Simulation summary

SrMg2Ga2N4 (space group C2/m, no. 12) by hybrid DFT (HSE06) -> theoretical Eg^dir 2.85 eV, theoretical band gap with SOC 2.85 eV, density 4.75 g/cc, formation energy ΔEcp relative to the most competing phases -27 meV per atom [experiment: SrMg2Ga2N4 (tetragonal, I4/m): density 4.77 g/cm³ (173 K, calculated from X-ray cell)]
Sr2TeF2 (space group I4/mmm) by PBEsol ΔSCF, scaled to measurement -> estimated lowest 4f→5d absorption energy of Ce³⁺ 3.23 eV
Sc4C2Se (space group Cmcm, no. 63) by DFT (r2SCAN) -> density 4.16 g/cc, formation energy ΔEcp relative to the most competing phases 24 meV per atom, energy of cohesion 5.87 eV per atom, Fermi-level density of states 0.37 per eV per atom
TaGeAs (space group P4/nmm) by r2SCAN+rVV10 -> net magnetization 0.0 μB/atom
(102) HgBeTe2 surface (space group I-42d, no. 122) by DFT (r2SCAN) -> ionization potential 5.4 eV
Y2MgNi2 (space group P4/mbm), (111) surface, no spin by DFT (r2SCAN) -> surface energy 1.3 J/m²
CaCd2P2 (space group P-3m1, no. 164) by derived from a search for surface states (r2SCAN+rVV10) (remark: may differ on a face or cut of like energy) -> semilocal Eg(surface)/Eg(bulk) 98 %
Ti2Ge (space group Pnma, no. 62) by DFT (r2SCAN) -> heat of formation -0.6 eV per atom
La4RhSi5O18 (space group P1) by DFT (r2SCAN) -> bulk modulus B0 80 GPa
MoSb3C8N8H20F24 (space group P1, no. 1) by hybrid DFT (HSE06) -> theoretical Eg^dir 2.31 eV
rhombohedral cadmium metastannate, neutral point defect V_O, O-rich by hybrid DFT (HSE06) -> formation enthalpy 3.8 eV
Ag2SiSe3 (space group Cmc2_1, no. 36), point defect As_Se by r2SCAN+rVV10, against HSE06's band edges -> trap depth of the deepest defect level, relative to the nearest band edge 0.63 eV, acceptor transition level of the dopant relative to the valence-band maximum 0.63 eV
Ca5Al2Sb6 (space group Pbam) by HSE06+D3 -> theoretical electronic band gap 0.6 eV [experiment: optical gap 0.65 eV (Ca5Ga2As6 type, optical absorption)]
Nd4As3S (space group I4/mmm, no. 139) by r2SCAN+rVV10 -> bulk modulus B0 82 GPa
(110) Mn2VGa surface (space group Fm-3m, no. 225) by DFT (r2SCAN) -> r²SCAN adsorption energy of O -2.13 eV, r²SCAN adsorption energy of C 1.51 eV, difference in adsorption energies (C minus O) at the r²SCAN level 3.64 eV
LaZrN2 (space group R-3m), neutral N vacancy, N-rich by DFT (r2SCAN) -> formation enthalpy 3.8 eV